G-La2O7Si2 [P21/c, monoclinic] | r²SCAN | density: 4.69 g/cm³ | energy above competing phases: 5 meV/atom | cohesive energy: 6.86 eV/atom [measured: density = 4.85 g/cm³ (monoclinic)]
O4PV [P3121, trigonal] | r²SCAN+U | density: 2.92 g/cm³ | energy above competing phases: 110 meV/atom
C4MnNaSb [Cmcm, orthorhombic] | r²SCAN+rVV10 | volume: 16.0 Å³/atom
IrLaSb [Pnma, orthorhombic] | HSE06 | computed band gap: 0.00 eV
C5MoTaZr3 [R3m, rhombohedral] | r²SCAN | density: 8.45 g/cm³ | cohesive energy: 7.62 eV/atom | states at Fermi level: 0.29 per eV per atom
S7Si2Zn3 [P1, triclinic] | r²SCAN | magnetic moment: 0.00 μB/atom
Fe2LiMnS4 [I-42m, tetragonal] | r²SCAN | largest atomic moment: 4.04 μB
F6Rb3Sc [R-3, rhombohedral] | r²SCAN | magnetic moment: 0.00 μB/atom
Cl6Ti2V [C2/m, monoclinic] | r²SCAN+U+rVV10 | magnetic moment: 0.00 μB/atom
CaGaMg2N3 [P63/mmc, hexagonal] | HSE06 | computed band gap: 1.14 eV
Ac2CoCrO6 [R-3, rhombohedral] | r²SCAN+U | computed band gap: 1.38 eV
AuHo6Ir2 [P-6, hexagonal] | r²SCAN | volume: 24.2 Å³/atom
HfMoO7Se [P1, triclinic] | an optimally tuned hybrid (PBE-based) | tuned share of exact exchange at short range: 27.6 % | spread of the Wannier function that it's tuned on: 1.26 Å²
BGdO3 [P21/c, monoclinic] | r²SCAN | formation energy: -3.28 eV/atom
LiThAs [I4/mmm] | r²SCAN | volume: 22.7 Å³/atom
K3ThF7 [P4/mbm] | r²SCAN | volume: 18.6 Å³/atom
RbSrBi [P4/nmm] | HSE06 | volume: 48.2 Å³/atom
Cd2FH3O3 [Imm2, orthorhombic] | r²SCAN+D4 | density: 5.10 g/cm³ | energy above competing phases: 12 meV/atom
CoO6Pb2Ta [Imm2, orthorhombic] | r²SCAN+U | formation energy: -1.93 eV/atom
I2Sn [Pnma, orthorhombic] | r²SCAN+rVV10 | volume: 38.6 Å³/atom
ordered TaO2I0.5Br0.5 [Amm2, orthorhombic] | r²SCAN+rVV10 | magnetic moment: 0.00 μB/atom
Na4O4Sn [P-1, triclinic] | r²SCAN | volume: 14.8 Å³/atom [measured: volume = 15.05 Å³/atom (293 K, diffraction)]
Br3NSe2 [C2, monoclinic] | HSE06 | computed band gap: 1.42 eV
Mn2ZrSn [Fm-3m] | r²SCAN+rVV10 | computed band gap: 0.00 eV